First-principles data

crystal & symmetry & case & experiment & method & theoretical E_g (direct) [eV] \\
\hline
silicon dioxide(1 0 0) surface & P2₁ & film 4.3 angstroms in thickness & bulk SiO2 (P42/mnm): optical gap = 8.75 eV (single crystal, 290 K, optical absorption threshold) & LDA & 6.034 \\
MgGeO3 & C2/m & - & MgGeO3 (Pbca): optical gap = 5.68 eV (polycrystal, 295 K, diffuse reflectance) & GGA-PBE & 2.803 \\
SnGeBi₄Te₈ & C2/m & two-dimensional (2D) nanosheet, 1-layer & - & rev-vdW-DF2 & 0.995 \\
zinc-blende AlAs & F-43m & (110) surface, 10.1 Å film & bulk AlAs (zincblende, F-43m): smallest direct gap = 3.14 eV (300 K, transmission) & HSE06 & 1.942 \\